DFT results

Q: What does DFT (PBEsol) give for GaAl3Se6 (Cm)?
A: The directionally averaged hole effective mass (harmonic mean) is 0.873 m_0.

Q: What does r2SCAN meta-GGA give for HfO8TiZr2 (Pm) (under biaxial strain of +3% in the (001) plane)?
A: The theoretical bandgap energy is 3.66 eV.

Q: What does DFT (PBE) give for a free-standing 2D crystal of HfS2?
A: The directionally averaged hole effective mass (harmonic mean) is 0.259 m_0.

Q: What does PET-MAD-S 1.6+D3(BJ) (machine-learned potential) give for GeO4Sn (Cmmm) (remark: without LO-TO splitting)?
A: The highest Γ-point phonon frequency is 811 cm^-1.

Q: What does LDA (VWN) give for PtSi (Pm-3m)?
A: The mean density of states in a window of roughly ±0.2 eV centred on E_F is 0.336 states/eV per atom and the average band velocity magnitude at E_F is 9.499 10⁵ m/s.

Task: estimate the DFT-LDA result for HfN (P63mc) (pressure: 5 GPa).
Answer: mean density of states in a window of roughly ±0.2 eV centred on E_F 0.666 states/eV per atom

Task: estimate the revPBE result for a free-standing 2D crystal of GaInSSe (in-plane uniaxial ε = +2.4%, ⊥ shortest lattice translation).
Answer: theoretical bandgap energy 1.33 eV

Q: What does DFT (PBE) give for ReV4W3Zr4 (C2/m) (-1% [100] uniaxial strain)?
A: The lattice parameter a is 9.092 Å, the b is 5.326 Å, the c lattice constant is 9.140 Å, the D_calc is 10.37 g/cm3, the avg. NN distance r_NN is 2.781 Å and the min. Re–1NN distance is 2.629 Å.

Q: What does GW (G0W0@PBEsol) give for CuGaCl4 (Cmmm)?
A: The theoretical smallest valence-to-conduction band gap at the same k-point is 1.061 eV.

Q: What does r2SCAN meta-GGA give for antiperovskite Sc3InB (Pm-3m)?
A: The lattice parameter a is 4.688 Å, the D_calc is 4.200 g/cm3, the avg. NN distance r_NN is 2.538 Å, the min. B–1NN distance is 2.344 Å and the largest B–ligand distance in the first coordination shell is 2.344 Å.
Experiment gives it a = 4.56 Å (diffraction).

Task: estimate the optB86b-vdW result for bcc Pb.
Answer: mean density of states in a window of roughly ±0.2 eV centred on E_F 0.589 states/eV per atom and average band velocity magnitude at E_F 12.99 10⁵ m/s

Q: What does r2SCAN meta-GGA give for NbO6Pb2Ti (P4/mmm)?
A: The D_calc is 8.429 g/cm3, the avg. NN distance r_NN is 2.142 Å, the lattice parameter a is 4.003 Å, the c lattice constant is 8.003 Å and the average distance from the Nb site to its 6 nearest neighbors is 2.007 Å.